Task: estimate the PBE+D4 result for CdHgSTe (Pmm2) ((001) plane strained biaxially by +2%).
Answer: volume 30.5 Å3/atom

Q: What does GFN1-xTB (tight binding) give for face-centered cubic Pd?
A: The compression modulus is 149 GPa.
Experiment gives it a bulk modulus of 180.8 GPa (300 K).

Q: What does HSE06 give for InAl3N4 (P3m1) (at the lattice parameters of GaAl3N4)?
A: The calculated Eg is 2.79 eV.

Q: What does PET-OMat-S (machine-learned potential) give for Sc2O3 (P-3m1)?
A: The volume is 11.3 Å3/atom.
Experimentally, Sc2O3 (Ia-3) has a volume of 11.89 Å³/atom (296 K, diffraction).

Q: What does PBEsol give for WVSn2S8 (C2/m)?
A: The volume is 21.7 Å3/atom.

Task: estimate the PBE result for Cu3PS4 (Pmn21).
Answer: calculated Eg 1.09 eV

Q: What does PBEsol give for CaZr4O8 (R-3m)?
A: The volume is 15.1 Å3/atom.

Task: estimate the PBE0@PBE result for MgCdZn2O4 (P3m1) (+2.25% biaxial strain parallel to (11-20), zero out-of-plane strain).
Answer: calculated Eg 2.67 eV

Q: What does PBE give for MoRu2Al (Fm-3m) (remark: without LO-TO splitting)?
A: The maximum zone-center phonon frequency (no LO-TO splitting) is 305 cm⁻¹.

Task: estimate the PBEsol result for Al2AsSb (Pmn21) (uniaxial ε_[010] = -4.5%, ε⊥ = 0).
Answer: calculated Eg 0.67 eV

Q: What does r2SCAN give for Hf2TiVO8 (Cm) ((100) plane strained biaxially by +2%)?
A: The a-axis lattice constant is 12.39 angstrom, the cell length b is 3.944 angstrom, the c-axis length is 6.857 angstrom, the D_calc is 6.059 g/cc, the mean nearest-neighbour (NN) spacing is 1.898 angstrom and the d_min(V–first shell) is 1.743 angstrom.

Task: estimate the r2SCAN result for FeSi-type CoGe (P = 8 GPa) (remark: without LO-TO splitting).
Answer: maximum zone-center phonon frequency (no LO-TO splitting) 317 cm⁻¹

Task: estimate the PBEsol result for PdNi3SiGe3 (Pm).
Answer: E_f -0.43 eV/atom

Task: estimate the PBEsol result for Sr2GeTiO6 (P-3m1).
Answer: hole conductivity effective mass (directional harmonic mean) 1.723 m0

Q: What does GFN1-xTB (tight binding) give for Ti4CN3 (C2/m)?
A: The volume is 9.4 Å3/atom.

Task: estimate the PBE result for α-Fe2O3 (remark: doubtful: the run may have ended in a false, metastable or unconverged electronic or spin state).
Answer: max. atomic spin moment ms 3.574 Bohr magnetons
Experimentally, it has an ordered moment of 5 μB (α, corundum, for Fe, approximate, neutron diffraction).

Task: estimate the PBE+D3 result for Bi2IBr (Cm) (+3% shear strain between [100] and [010]).
Answer: calculated Eg 0.34 eV
As measured, BiBr0.5I0.5 (alloy, C2/m) has a band gap of 0.1 eV (77 K, laser ARPES on cleaved).

Q: What does PBE give for Sr2SbNbO6 (Pmm2)?
A: The density of electronic states g(E) within roughly 0.2 eV on either side of the Fermi level is 0.296 states/eV per atom.

Task: estimate the r2SCAN result for rock-salt TiN (Fm-3m).
Answer: density of electronic states g(E) within roughly 0.2 eV on either side of the Fermi level 0.408 states/eV per atom and average band velocity magnitude at EF 7.308 10⁵ m/s

Task: estimate the PBEsol result for rhombohedral Ba2BiTaO6 (+2% [0001] uniaxial strain).
Answer: hole conductivity effective mass (directional harmonic mean) 0.400 m0, ΔE vs. the undeformed cell 2.286 meV per atom and σ_uniaxial (tensile > 0) 2.409 GPa

Task: estimate the r²SCAN+D3(BJ)-ATM result for Ge2CO6 (C222) (at the lattice parameters of Si2CO6).
Answer: calculated Eg^dir 4.973 eV

Task: estimate the PET-OMat-S+D3(BJ) (machine-learned potential) result for GaAlPSb (Pmm2) (+2% biaxial strain in the (010) plane, other dimensions held).
Answer: lowest zone-center optical phonon frequency (negative if imaginary) 76.33 cm⁻¹

Task: estimate the PBE+D3(BJ) result for MoSeTe (P21/m).
Answer: d_min(Mo–first shell) 2.497 angstrom and maximum first-shell Mo–neighbour separation r_max 2.822 angstrom

Q: What does HSE06 give for GeO2 (Pa-3) (on the lattice of RuO2)?
A: The calculated Eg is 1.95 eV.
In experiments on unstrained GeO2 (rutile, P42/mnm), the band gap is 4.68 eV (10 K, optical absorption).

Task: estimate the PBE+D3(BJ) result for W2MoVS8 (Pmm2) (+1.5% biaxial strain in the (010) plane).
Answer: a-axis lattice constant 3.198 angstrom, cell length b 11.86 angstrom, c-axis length 5.543 angstrom, D_calc 6.092 g/cc, mean nearest-neighbour (NN) spacing 2.388 angstrom and d_min(W–first shell) 2.392 angstrom

Task: estimate the PET-OMAD-S+D3(BJ) (machine-learned potential) result for InGaSe2 (P-3m1) ((0001) plane strained biaxially by -1.2%).
Answer: ΔE vs. the undeformed cell 2.259 meV per atom and mean in-plane normal stress in the tension-positive convention -1.248 GPa

Q: What does PBEsol give for Mg3CdF8 (C2/m) (at the lattice parameters of Mg3ZnF8)?
A: The mean nearest-neighbour (NN) spacing is 1.968 angstrom and the mean Cd-site bond distance (CN = 6) is 2.177 angstrom.

Task: estimate the PBE+U result for Ni2Ti4O9F2 (C2/m).
Answer: a-axis lattice constant 15.43 angstrom, cell length b 3.704 angstrom, c-axis length 10.95 angstrom and β angle of the conventional unit cell 132.3 degrees

Q: What does PET-OMat-S (machine-learned potential) give for Zn4S2SeTe (P1) (P1 order with 50% unlike pairs)?
A: The energy per atom referenced to the Cm atomic arrangement is 6.453 meV per atom.

Task: estimate the SevenNet-l3i5 (machine-learned potential) result for tetragonal BaTiO3 (+2% [100] uniaxial strain).
Answer: ΔE vs. the undeformed cell 2.855 meV per atom and σ_uniaxial (tensile > 0) 3.379 GPa

Task: estimate the r2SCAN result for VPt2Si3 (Pmc21) (+3% biaxial strain parallel to (001), zero out-of-plane strain).
Answer: density of electronic states g(E) within roughly 0.4 eV on either side of the Fermi level 0.343 states/eV per atom, ΔE vs. the undeformed cell 32.35 meV per atom and mean in-plane normal stress in the tension-positive convention 11.22 GPa

Q: What does SevenNet-0 (machine-learned potential) give for Ta3Co3Ge2Si (P-6)?
A: The volume is 14.0 Å3/atom.